Computed values

Q: What does the study of a molecule's splitting in DFT (r2SCAN, on a path from the gas that only a learned potential relaxed) give for the (110) surface of Zn2FeRu(P2O7)2 (P-1) (remark: on (110))?
A: The activation barrier Ea for dissociative adsorption of H₂(g) calculated with the r2SCAN functional is 0 eV.

Task: estimate the r²SCAN result for the SrNiGa₂Ge (100) surface (No. 107) (no spin).
Answer: WF 3.7 eV

Q: What does HSE06 give for monoclinic Gd2O3 (C2/m)?
A: The calculated energy gap is 5.3 eV.
As measured, it has an optical gap of 5.1 eV (roughly, at an unstated temperature, by electron energy-loss spectroscopy, on a thinned polycrystal).

Q: What does r²SCAN give for the BiAuTe (100) surface (No. 198)?
A: The WF is 4.3 eV.

Q: What does r²SCAN give for GdAuO₃ (No. 57)?
A: The shear modulus G is 56 GPa and the Young's modulus is 146 GPa.

Task: estimate the r²SCAN result for L21 Fe₂TiAl.
Answer: maximum local magnetic moment 0.79 μ_B, saturation magnetic polarisation Js 0.23 T, spin polarization ratio at the Fermi energy (absolute value) 93 % and energy change from FM to the most stable non-FM ordering 27 meV per magnetic atom
In experiments on Fe2TiAl (phase not stated), the saturation moment per atom is 0.0275 μB (4.2 K).

Task: estimate the r2SCAN+U result for Li₃Mg₅Ti₁₄Si₂O₃₂ (No. 1).
Answer: crystal density 3.79 g/cm³ and energy above the lowest-energy combination of other phases 35 meV atom⁻¹

Task: estimate the r2SCAN+rVV10 result for the Pb₂HfO₆ (311) surface (No. 60).
Answer: E_vac − E_VBM (semilocal DFT) 7.86 eV and semi-local DFT electron affinity (EA) 6.68 eV